hybrid DFT (HSE06) run on Pb3Hg2S3Te2 [R3m] finished: density = 8.432 g/cm^3, avg. NN distance rNN = 2.940 Å, lattice parameter a = 4.264 Å, unit cell dimension c = 51.56 Å, average distance from the Hg site to its 6 nearest neighbors = 2.931 Å
DFT (PBEsol) run on cubic Hf3N4, +3% uniaxial strain along [110], other dimensions held finished: calculated direct band gap = 0.900 eV [observed: unstrained Hf3N4 (I-43d): band gap 2.05 eV (soft X-ray absorption and emission spectroscopy)]
r²SCAN+rVV10 run on CdSnTe2 [R-3m] finished: D(E) averaged from about 0.2 eV below to about 0.2 eV above EF = 0.142 states/eV per atom
DFT (LDA) run on InGa2P2Sb [Imm2] (remark: without LO-TO splitting) finished: top zone-centre optical mode = 335 1/cm
vdW-DF-C09 run on CsAsS2 [R-3m] finished: calculated direct band gap = 1.431 eV
hybrid DFT (HSE06) run on RaSnF6 [R-3] finished: calculated E_gap = 7.72 eV
DFT (r2SCAN) run on Au3In [Pmmn], -2% uniaxial strain along [001] (remark: doubtful: the k-mesh, or the interpolation on it, may be too coarse) finished: lattice parameter a = 4.713 Å, unit cell dimension c = 5.107 Å [observed: Au3In (Pmmn): a = 4.746, b = 5.864, c = 5.168 Å (diffraction, on the paper's own axes)]
DFT (PBEsol) run on TiAlC2 [P4/mmm], on the lattice of HfAlC2 finished: ρph(300 K) in the ab plane = 42.41 μΩ-cm, ρph(300 K) along c = 32.91 μΩ-cm, total EPC strength λ = 1.027, electron mean free path at room temperature = 2.538 nm
DFT (r2SCAN) run on Ru2CoAl4 [R-3m], +2% uniaxial strain along [11-20] finished: unit cell dimension c = 19.85 Å, density = 6.147 g/cm^3, avg. NN distance rNN = 2.496 Å, shortest Co nearest-neighbour distance = 2.498 Å, distance from Co to its farthest first-shell neighbor = 2.582 Å, strain averaged over the two transverse directions = -0.557 %
SOGGA11 run on Al4N3P [Cm] finished: calculated E_gap = 0.31 eV
rVV10 run on Ti4S5Te3 [P3m1], on the lattice of Sn4S5Te3 finished: D(E) averaged from about 0.4 eV below to about 0.4 eV above EF = 0.768 states/eV per atom
PET-OMat-S (machine-learned potential) run on ScRhZn2 [I4/mmm] finished: lowest zone-centre optic mode frequency (negative when imaginary) = 132.7 1/cm